Computed values

C3 N6 Y2 (space group C2/m, monoclinic) / DFT (r2SCAN) / static permittivity 11
CsNO3 (space group Pmmn) / DFT (PBEsol) / static permittivity 7; vs expt.: CsNO3 (P31): static permittivity = 9.4 (in the basal plane, 298 K, at 0.5 MHz)
F1 Se1 Y1 (space group P6$_{3}$mc, hexagonal) / DFT (r2SCAN) / static permittivity 12
O2 Se1 (space group P2$_{1}$2$_{1}$2$_{1}$, orthorhombic) / DFT (r2SCAN) / static permittivity 9
Ba1 K1 P1 (space group F-43m, cubic) / DFT (r2SCAN) / static permittivity 10
KNa2PO3S (space group Cm) / DFT (PBEsol) / static permittivity 7
Na2 O3 Ti1 (space group C2/c, monoclinic) / DFT (PBEsol) / static permittivity 10
Mg1 S6 V2 (space group C2/m, monoclinic), +3% biaxial strain in the (001) plane, other dimensions held / DFT (PBEsol) (remark: doubtful) / static permittivity 21
Fr1 I2 K2 O1 Rb1 (space group I4mm, tetragonal) / r2SCAN+D3(BJ)-ATM / static permittivity 6
Bi1 O5 V1 (space group C2/c, monoclinic) / DFT (PBEsol) (remark: doubtful) / static permittivity 14
chalcopyrite ZnGeP2 (space group I-42d), -1% biaxial strain in the (001) plane / DFT (PBEsol) / static permittivity 14; vs expt.: unstrained ZnGeP2 (chalcopyrite, I-42d): static permittivity = 11.48
Ag1 K1 O2 (space group Cmcm, orthorhombic) / r2SCAN+D4 / static permittivity 7
Sn2ZnO3 (space group P21/m) / DFT (PBEsol) / static permittivity 18
Ac1 Ba1 Ga1 O4 (space group I4mm, tetragonal) / r2SCAN+D3(BJ) / static permittivity 23
alpha-Zn$_{2}$V$_{2}$O$_{7}$, +2.25% shear strain between [010] and [100] / DFT (PBEsol) / static permittivity 10; vs expt.: unstrained Zn2V2O7 (C2/c): static permittivity = 9.67 (polycrystal, microwave dielectric measurement)
Au1 Ca1 F5 (space group P-1, triclinic) / DFT (PBEsol) / static permittivity 6
ordered Ba$_{0.5}$Ca$_{0.5}$Se$_{0.5}$S$_{0.5}$ (space group P1, triclinic) / DFT (r2SCAN) / static permittivity 12
Ag2 S5 Sr2 Th1 (space group C2/m, monoclinic) / DFT (PBEsol) / static permittivity 14
Br2 Fr1 K2 O1 Rb1 (space group I4mm, tetragonal) / DFT (r2SCAN) / static permittivity 7
MgK2ZnH5F (space group I4mm) / DFT (PBEsol) (remark: doubtful) / static permittivity 11
Bi1 Ca2 Rb2 Sb1 (space group P4mm, tetragonal) / DFT (PBEsol) / static permittivity 12
C1 Ca1 P2 (space group R-3m, rhombohedral) / DFT (PBEsol) (remark: doubtful) / static permittivity 18
LuNaSSe (space group R-3m) / DFT (PBEsol) / static permittivity 14
O1 Po1 Sr2 (space group P4/nmm, tetragonal) / DFT (r2SCAN) / static permittivity 13